First-principles data

With r2SCAN meta-GGA, we obtain for Ba3Te2O9 (space group P63/mmc) (at 300 K) a cubic forces at classical thermal displacements percent of harmonic of 14, a four phonon percent of heat carrying phonons scattering of 10 and a tunnelling percent of conductivity of 13.

With r2SCAN meta-GGA, we obtain for Y₄Ga₂O₉ (space group P2₁/c, #14) a rms displacement along one axis at 298 K (Y) of 0.069 Å, a rms displacement along one axis at 298 K (Ga) of 0.066 Å and a rms displacement along one axis at 298 K (O) of 0.085 Å.

Calculations on electron transport in CaIn₂ (space group P6₃/mmc, #194) with r2SCAN + SOC (remark: The undoped crystal's own electrons and holes change the coefficient by 10 μV/K or more up to 10²¹ per cm³ at 300 K, up to 10²¹ at 600 K and up to 10²¹ at 900 K, and the second set's often at heavier doping and lower temperature too. Those values hang on the overlap, and on giving electrons and holes the same relaxation time. r2SCAN can close a real gap. HSE06 gives these bands no gap) yield a Seebeck coefficient at 300 K (doping 1e+18 per cm³) of -14 μV/K, a Seebeck coefficient at 300 K (doping 1e+19 per cm³) of -14 μV/K, a Seebeck coefficient at 300 K (doping 1e+20 per cm³) of -16 μV/K and a Seebeck coefficient at 300 K (doping 1e+21 per cm³) of -22 μV/K.

With r2SCAN+rVV10 and r2SCAN, we obtain for Sn₂SeS (space group Pmc2₁, #26) a largest longitudinal e of 0.68 C/m², a largest longitudinal d of 16.0 pC/N, a largest shear d of 22.9 pC/N, a size of hydrostatic d of 4.5 pC/N, a largest longitudinal g of 55.4 mV m/N and a largest thickness coupling k2 of 2.9 %.

With r2SCAN+U, we obtain for MnCrSnO₆ (space group P4₂nm, #102) (at a temperature of 600 K) a frequency below which heat is carried (50%) of 91 cm-1 and a frequency below which heat is carried (90%) of 267 cm-1.

With HSE06 hybrid DFT, we obtain for SnTa₃(PO₄)₆ (space group R3, #146) an electronic permittivity of 3.22, a refractive index of 1.79, a birefringence of 0.111, a reflectance below the gap of 0.081 and an electronic polarisability of 49.2 Å³ per formula unit.

Calculations on Cs₂Hg₃I₈ (space group Cm, #8) with r2SCAN+rVV10 and r2SCAN yield a strongest infrared line of 67 cm-1, a strongest infrared line's intensity of 93.8 km/mol, a total infrared intensity of 618 km/mol and a highest polar longitudinal frequency of 162 cm-1.

With r2SCAN meta-GGA, we obtain for Sr₂Pd₃O₈ (space group C2/m, #12) (at a temperature of 300 K) a cubic forces at classical thermal displacements percent of harmonic of 14, a four phonon percent of heat carrying phonons scattering of 3 and a tunnelling percent of conductivity of 1.

Calculations on Ta₃W(PO₄)₆ (space group R3, #146) with r2SCAN+U and HSE06 yield an elastic constant (C11) of 129 GPa, an elastic constant (C12) of 30.1 GPa, an elastic constant (C13) of 47.8 GPa, an elastic constant (C33) of 70.8 GPa, an elastic constant (C44) of 56.6 GPa and an elastic constant (C14) of -15.1 GPa.

Calculations on calcium thioaluminate (space group Pnma, #62) (at a temperature of 600 K) with r2SCAN meta-GGA yield a lattice thermal conductivity within one 100 nm grain (a) of 1.4 W/(m K), a lattice thermal conductivity within one 100 nm grain (b) of 1.8 W/(m K) and a lattice thermal conductivity within one 100 nm grain (c) of 2.0 W/(m K).

With r2SCAN+rVV10, we obtain for indium monosulfide (space group C2/m, #12) a vibrational free energy (50 K) of 31 meV/atom, a vibrational free energy (100 K) of 27 meV/atom, a vibrational free energy (200 K) of 6 meV/atom, a vibrational free energy (298 K) of -26 meV/atom, a vibrational free energy (600 K) of -165 meV/atom and a vibrational free energy (1000 K) of -408 meV/atom.

Calculations on Ca2PtO4 (space group Pbam) with r2SCAN + SOC (remark: The undoped crystal's own electrons and holes change the coefficient by 10 μV/K or more up to 10¹⁸ per cm³ at 900 K, and the second set's often at heavier doping and lower temperature too. Those values hang on the gap, and on giving electrons and holes the same relaxation time. r2SCAN usually makes a gap too narrow. HSE06 gives these bands a gap of 2.85 eV) yield a undoped conductivity over relaxation time (a, 900 K) of 0.0017 ×10¹⁸ per Ω m s, a undoped conductivity over relaxation time (b, 900 K) of 0.0013 ×10¹⁸ per Ω m s and a undoped conductivity over relaxation time (c, 900 K) of 0.0031 ×10¹⁸ per Ω m s.

With r2SCAN+U, we obtain for monoclinic bismuth chromite a net moment of 0.00 μB/atom. In experiments on it, the saturation moment per atom is 0.01 μB (in a saturating field, approximate weak net moment of antiferromagnet, below 120 K).

With HSE06 + SOC, we obtain for holes in sodium tetrafluoroaurate (space group I4/mcm, #140) a Seebeck coefficient at 900 K (doping 1e+18 per cm³) of 877 μV/K, a Seebeck coefficient at 900 K (doping 1e+19 per cm³) of 679 μV/K, a Seebeck coefficient at 900 K (doping 1e+20 per cm³) of 480 μV/K and a Seebeck coefficient at 900 K (doping 1e+21 per cm³) of 282 μV/K.

With r2SCAN meta-GGA, we obtain for gallium arsenate (space group C222₁, #20) a volume of 14.8 Å³/atom. When GaAsO4 (P3121) is measured, the volume is 13.63 Å³/atom (293 K, diffraction).

With r2SCAN meta-GGA, we obtain for RbC₂N₇O₆ (space group P1̄, #2) a static permittivity of 3.9.

With r2SCAN meta-GGA, we obtain for Y3RhO6 (space group R-3) (remark: without LO-TO splitting) a top optical phonon of 620 cm-1.

Calculations on CaGaAlSe4 (space group P4/nbm) with r2SCAN+rVV10 yield a mean on site force constant (Ca) of 42 N/m, a mean on site force constant (Ga) of 176 N/m, a mean on site force constant (Al) of 164 N/m and a mean on site force constant (Se) of 123 N/m.

Calculations on AgBi₃S₅ (space group C2/m, #12) with r2SCAN + SOC (remark: The undoped crystal's own electrons and holes change the coefficient by 10 μV/K or more up to 10¹⁹ per cm³ at 600 K and up to 10²⁰ at 900 K, and the second set's often at heavier doping and lower temperature too. Those values, of which some even have their sign reversed, hang on the gap, and on giving electrons and holes the same relaxation time. r2SCAN usually makes a gap too narrow. HSE06 gives these bands a gap of 0.64 eV) yield a undoped Seebeck coefficient with scattering by density of states (300 K) of -316 μV/K, a undoped Seebeck coefficient with scattering by density of states (600 K) of -228 μV/K and a undoped Seebeck coefficient with scattering by density of states (900 K) of -191 μV/K.

With r2SCAN+rVV10, we obtain for KMgAs (space group P4/nmm, #129) (at a temperature of 600 K) a median speed (heat carriers along the best direction) of 2.0 km/s and a median lifetime (heat carriers along the best direction) of 4.0 ps.

With r2SCAN meta-GGA, we obtain for Zr₂FeNiSb₂ (space group I4̄2d, #122) (at a temperature of 300 K) a frequency below which heat is carried (50%) of 93 cm-1 and a frequency below which heat is carried (90%) of 167 cm-1.

With r2SCAN + SOC, we obtain for holes in cobalt sulfarsenide (space group Pmn2₁, #31) (remark: The undoped crystal's own electrons and holes change the coefficient by 10 μV/K or more up to 10¹⁹ per cm³ at 300 K, up to 10²⁰ at 600 K and up to 10²⁰ at 900 K, and the second set's often at heavier doping and lower temperature too. Those values hang on the gap, and on giving electrons and holes the same relaxation time. r2SCAN usually makes a gap too narrow. HSE06 gives these bands a gap of 0.78 eV) a Seebeck coefficient at 300 K (doping 1e+18 per cm³) of 94 μV/K, a Seebeck coefficient at 300 K (doping 1e+19 per cm³) of 187 μV/K, a Seebeck coefficient at 300 K (doping 1e+20 per cm³) of 94 μV/K and a Seebeck coefficient at 300 K (doping 1e+21 per cm³) of 21 μV/K.

Calculations on Sr₂LaMoO₆ (space group C2/m, #12) with r2SCAN+U and HSE06 yield an electronic permittivity of 4.36, a refractive index of 2.09, a birefringence of 0.030, a reflectance below the gap of 0.124, an electronic polarisability of 19.0 Å³ per formula unit and a highest polar longitudinal frequency of 718 cm-1.

With r2SCAN meta-GGA, we obtain for Ba₄Hf₃O₁₀ (space group I4/mmm, #139) (at a temperature of 300 K) a lattice thermal conductivity within one 100 nm grain (a) of 4.2 W/(m K), a lattice thermal conductivity within one 100 nm grain (b) of 4.2 W/(m K) and a lattice thermal conductivity within one 100 nm grain (c) of 1.9 W/(m K).